DFT results

DFT (PBEsol) run on Zr2AgCuSi4 [P-4m2], +1% [110] uniaxial strain finished: volume = 15.9 Å³ per atom
MACE-MPA-0 (machine-learned potential) run on Pt3Fe [P4/mmm], under biaxial strain of +2.4% in the (001) plane finished: volume = 15.2 Å³ per atom [experimental value: unstrained Pt3Fe (Pm-3m): volume = 14.42 Å³/atom (diffraction)]
DFT (r2SCAN) run on Ga5N2As3 [Imm2], at p = 3 GPa finished: volume = 17.0 Å³ per atom
DFT (PBEsol) run on WAlB3 [Cm] finished: volume = 10.2 Å³ per atom
Stillinger-Weber (force field) run on ordered Hg0.5Cd0.5Se0.5Te0.5 [P2221] finished: volume = 30.8 Å³ per atom
rigid-ion Morse (force field) run on ScAlO3 [R-3], ordered, space group R3, 36% unlike pairs finished: volume = 10.2 Å³ per atom [experimental value: ScAlO3 (Pnma): volume = 9.30 Å³/atom (293 K, diffraction)]
DFT (r2SCAN) run on PtNi3Ge2Si2 [Pm] finished: volume = 13.4 Å³ per atom
DFT (PBE) run on VN [P63/mmc], under biaxial strain of +1.5% in the (0001) plane finished: volume = 8.9 Å³ per atom [experimental value: unstrained VN (Fm-3m): volume = 8.77 Å³/atom (diffraction)]
PBE+D3(BJ) run on VPt3Se8 [P-3m1], -1% [1-100] uniaxial strain finished: volume = 19.9 Å³ per atom
PET-MAD-S 1.6 (machine-learned potential) run on TaSiC2 [P3m1] finished: volume = 12.3 Å³ per atom
DFT (PBEsol) run on CuIn [P4/mmm] finished: volume = 16.7 Å³ per atom
DFT (PBEsol) run on VMo4Si10 [I4/mmm], +0.8% uniaxial strain along [001] finished: volume = 13.2 Å³ per atom
SevenNet-l3i5 (machine-learned potential) run on YGaO3 [C2/m] finished: volume = 13.0 Å³ per atom
SevenNet-0 (machine-learned potential) run on Ta2V3Si [P63/mmc] finished: volume = 14.8 Å³ per atom
PET-MAD-S 1.6 (machine-learned potential) run on In4B3P7 [R3m] finished: volume = 19.3 Å³ per atom
r2SCAN+D3(BJ) run on WNbSe2Te2 [P-6m2] finished: volume = 23.6 Å³ per atom
CHGNet 0.3.0 (machine-learned potential) run on InAl5N6 [Cm], under biaxial strain of -1.2% in the (100) plane finished: volume = 11.3 Å³ per atom
PBE+D2 run on ordered Sc0.5Al0.5N [P4/mmm] finished: volume = 10.1 Å³ per atom
PBE+U run on Li3MnF7 [R3m] finished: volume = 13.1 Å³ per atom
DFT (r2SCAN) run on Ti5NbN6 [P-3m1] finished: volume = 9.7 Å³ per atom
DFT (PBE) run on xifengite (Fe5Si3), under biaxial strain of +1% in the (0001) plane finished: volume = 11.6 Å³ per atom [experimental value: unstrained Fe5Si3 (P63/mcm): volume = 11.58 Å³/atom (diffraction)]
DFT (r2SCAN) run on ordered In0.75Ga0.25Se [I-42m] finished: volume = 27.2 Å³ per atom
DFT (PBE) run on Sr2Mn17C3 [R-3m] finished: volume = 12.5 Å³ per atom
PET-OMAD-S (machine-learned potential) run on Ti2WCN2 [Imm2] finished: volume = 9.7 Å³ per atom
CHGNet 0.3.0 (machine-learned potential) run on CuIn2GeO6 [P-6m2] finished: volume = 12.1 Å³ per atom
PET-MAD-S 1.6 (machine-learned potential) run on BVO4 [I-4] finished: volume = 13.5 Å³ per atom
TPSS run on Mg2Sn2GeO8 [C2/m] finished: volume = 12.7 Å³ per atom
DFT (PBE) run on L12 HfAl3 finished: volume = 17.2 Å³ per atom
DFT (PBEsol) run on Rb2Hf2O5 [P4/mmm] finished: volume = 16.1 Å³ per atom
optB88-vdW run on PbBi2Te4 [I-4m2], at p = 1.5 GPa finished: volume = 36.2 Å³ per atom
PET-OMat-S (machine-learned potential) run on orthorhombic ZnSiN2 [Pna21] finished: volume = 10.6 Å³ per atom
DFT (PBEsol) run on ordered Mg0.5Zn0.5O [R-3m], under biaxial strain of -1.5% in the (0001) plane finished: volume = 9.5 Å³ per atom